First-principles data

| compound | symmetry | system | theory | result | lab value |
|---|---|---|---|---|---|
| orthorhombic CrFeB2 (chromium iron boride) | Pmc2_1 | - | GGA-PBEsol | formation energy -0.47 eV per atom | - |
| hexagonal LaF3 (lanthanum fluoride) | P6_3/mmc | - | r²SCAN | electronic permittivity by r2SCAN 2.76 | - |
| Mg2SiO4 | I-42d | (110) surface | r²SCAN | ionization energy 7.74 eV | - |
| tetragonal Y2MoO6 (yttrium molybdenum oxide) | P-42_1m | - | the learned potential PET-MAD, at its own relaxed structure and not DFT's | volume in a learned potential, at its own relaxed structure 13.14 Å³ per atom; formation energy in a learned potential, at its own relaxed structures -3.193 eV per atom; energy above rivals in a learned potential, at its own relaxed structures 27 meV per atom | Y2MoO6 (C2/c): volume = 12.70 Å³/atom (diffraction) |
| orthorhombic AuAl5Si4 (gold aluminum silicide) | Cmcm | - | r²SCAN | formation energy -0.07 eV per atom | - |
| monoclinic Ga5Ge2 (gallium germanide) | C2/m | - | r²SCAN | volume 22.9 Å³ per atom | - |
| cubic Rb7Ag8F24 (rubidium silver fluoride) | Pm-3m | - | r²SCAN | calculated band gap 0.00 eV | - |
| trigonal Gd3In5O12 (gadolinium indium oxide) | P31m | - | r²SCAN | calculated band gap 1.83 eV | - |